Calculated properties

formula; symmetry; system; functional; remark; result; lab value
ZrHfO4; Cmmm; (010)-oriented surface, 13.8 Å film; HSE06@PBE; -; theoretical E_g^dir 5.535 eV; -
Cd2SeTe; P3m1; (11-20)-oriented surface, 6.6 Å film; DFT (LDA); -; EA 4.11 eV; -
Pb2SeS; P4/mmm; (110)-oriented surface, 9.2 Å film; DFT (PBEsol); doubtful: it includes the strain energy of another functional's geometry; E_surf 0.30 J m⁻²; -
CrMoW2N4; P-3m1; substitutional vanadium on the Cr site, 1 in 4; DFT (r2SCAN); doubtful; "electronic density of states near the Fermi level (within about 0.4 eV) 0.343 states/eV per atom; DOS spin polarization near E_F -2.51 %; total spin magnetic moment of the cell 5.468 Bohr magnetons; maximum local spin moment 2.185 Bohr magnetons"; -
Ge; Ia-3; (110) surface, 5.0 Å film, hydrogen-capped; DFT (PBE); -; EA 3.57 eV; -
CuSe2; Pnnm; -; DFT (PBE); -; atomic volume 20.4 Å³ per atom; volume 19.43 Å³/atom (diffraction)
TaHfC2; R-3m; (11-20)-oriented surface, 9.7 Å film; DFT (PBE); -; work function φ 3.71 eV; -
Sn4Au; -; (001)-oriented slab, about 10 Å thick; DFT (r2SCAN); -; work function φ 4.46 eV; -